DFT results

PbSi5C6 [No. 156] by PBE (remark: doubtful: the gap is so narrow that the bands may be inverted) -> electron effective mass 0.41 m_e
PbSbAsO6 [No. 149] by LDA -> electron effective mass 0.36 m_e
Al4Te2SeS [P3m1] by SCAN -> electron effective mass 0.46 m_e
LiSrHfBiO6 [No. 216] by PBEsol -> electron effective mass 0.36 m_e
InGaP2 [No. 8], at 1.5 GPa by r²SCAN -> electron effective mass 0.13 m_e [expt.: InGaP2 (alloy, F-43m): electron mass 0.092 m_e (film, optically detected cyclotron resonance)]
PbS2O5 [No. 14], biaxial ε_∥ = +3%, (001) plane by PBE (remark: doubtful) -> electron effective mass 1.61 m_e
GaAlP2 [No. 156] by PBEsol+D3(BJ) -> electron effective mass 0.35 m_e
Zn2SnGeN4 [No. 7], [001] axis strained uniaxially by +0.75% by LDA (remark: doubtful: the differences between the cells may be largely numerical noise or rounding) -> electron effective mass 0.10 m_e
Mg3ZnSe4 [No. 123] by revPBE -> electron effective mass 0.25 m_e
Al4TeSeS2 [No. 156] by optB86b-vdW -> electron effective mass 0.75 m_e
Sr6SiGeO2 [No. 51] by PBE (remark: doubtful: the gap is so narrow that the bands may be inverted) -> electron effective mass 0.10 m_e
SiPCl [P1], -0.8% uniaxial strain along [001] by PBEsol+D3(BJ) (remark: doubtful) -> electron effective mass 0.95 m_e
InGa2AlS6 [No. 8] by PBEsol+D3(BJ) -> electron effective mass 0.18 m_e
LiLu4AlSe8 [No. 216], biaxial ε_∥ = -1.2%, (110) plane by PBE -> electron effective mass 0.27 m_e
SrBiO2I [No. 63], [100] axis strained uniaxially by -1.5% by PBEsol -> electron effective mass 0.52 m_e
SrPbTi2O6 [No. 123] by SCAN (remark: doubtful) -> electron effective mass 0.67 m_e